We ran PET-OMat-S (machine-learned potential) on monoclinic GaAlO3 [Cm, no. 8] (biaxially strained by +3% in the (100) plane) and found that its average volume per atom is 10.6 Å^3/atom.
We ran LAK on orthorhombic CaMgAsI [Pmm2, no. 25] (biaxially strained by +1% in the (001) plane) and found that its calculated smallest valence-to-conduction band gap at the same k-point is 1.990 eV.
We ran optB88-vdW on tetragonal AlNbO4 [P-4m2, no. 115] and found that its enthalpy of formation is -2.98 eV per atom.
When trigonal Hg3STe2 [P3m1, no. 156] (+0.75% strain applied along the [0001] axis) is calculated with PBE+D3, the average volume per atom is 32.4 Å^3/atom.
When orthorhombic TaVAsP [Imm2, no. 44] is calculated with GGA-PBE, the unit-cell parameter a is 3.306 Å, the lattice constant b is 3.349 Å, the c lattice constant is 11.33 Å, the density is 8.946 g/cm3 and the average nearest-neighbor distance is 2.497 Å.
When trigonal Sn2Ge5C [P3m1, no. 156] is calculated with TPSS (remark: doubtful: it includes the strain energy of another functional's geometry), the enthalpy of formation is 0.45 eV per atom.
We ran r2SCAN+rVV10 on monoclinic Ru3NiSi4 [Pm, no. 6] and found that its near-Fermi-level density of states (DOS, window half-width ≈ 0.2 eV) is 0.404 states/eV per atom.
When tetragonal La2BiAlO6 [P4/mmm, no. 123] is calculated with GGA-PBE (remark: doubtful: it includes the strain energy of another functional's geometry), the enthalpy of formation is -2.32 eV per atom.
We ran SevenNet-0+D3(BJ) (machine-learned potential) on monoclinic InCu7O4 [P2/m, no. 10] (remark: doubtful: it relaxed to a cell whose proportions differ from the given one's by over 8%) and found that its enthalpy of formation is -0.42 eV per atom.
When monoclinic Zr4S7Se [Pm, no. 6] is calculated with PBE+D3(BJ) (remark: doubtful), the electron effective mass m* is 0.58 m₀.
When monoclinic SnGe3Se4 [Pm, no. 6] (biaxially strained by -3% in the (001) plane) is calculated with rev-vdW-DF2, the d_max from Sn to its first coordination shell is 2.825 Å and the strain along the (001) plane normal is 1.447 %.
When monoclinic Co2InP [P21, no. 4] is calculated with GGA-PBEsol (remark: doubtful: the average over energy may be far from the value at the Fermi level itself, and can even change the other way), the near-Fermi-level density of states (DOS, window half-width ≈ 0.2 eV) is 0.432 states/eV per atom.
We ran LDA on hexagonal Mn3Ni3AsP2 [P-6, no. 174] and found that its near-Fermi-level density of states (DOS, window half-width ≈ 0.2 eV) is 0.640 states/eV per atom, its electron spin polarization in an energy window around EF is -63.22 % and its maximum spin magnetic moment on a single atom is 2.124 μ_B.
When MgZnNBr [R3m] is calculated with PBE+D3(BJ) (remark: doubtful), the directionally averaged hole effective mass (harmonic mean) is 0.664 m₀.
We ran r²SCAN on hexagonal WCu5 [P6322, no. 182] and found that its unit-cell parameter a is 4.468 Å, its c lattice constant is 8.578 Å, its density is 11.23 g/cm3, its average nearest-neighbor distance is 2.566 Å, its shortest center-to-vertex distance in the W coordination polyhedron is 2.579 Å and its d_max from W to its first coordination shell is 2.616 Å.
We ran MACE-MPA-0 (machine-learned potential) on rhombohedral MgTiO3 [R-3, no. 148] (constrained to the MgSiO3 lattice) and found that its K0 is 302 GPa. In experiments on MgTiO3 (R-3), the bulk modulus is 161 GPa (single crystal, high-pressure single-crystal X-ray diffraction).